Calculated properties

| Compound | Symmetry | Theory | Result | experiment |
|---|---|---|---|---|
| Pa₂CN₂ | P3̄m1 | DFT (r2SCAN) | E_form -1.45 eV per atom | - |
| W₂KO₆ | Fm3̄m | DFT (r2SCAN) | logarithmic average phonon frequency ω_log in r2SCAN 39.1 meV; electron–phonon coupling constant times mean square phonon energy in r2SCAN 658 meV² | - |
| boron oxide-II | - | G0W0 with spin-orbit coupling | theoretical band gap 12.09 eV | B2O3 (amorphous): optical gap 7.2 eV |
| Pr3Ga5O12 | Ia-3d | the Hubbard-I limit (on PBEsol, with multiplets scaled to measurement) | f-ion valence in the Hubbard-I approximation 3 | - |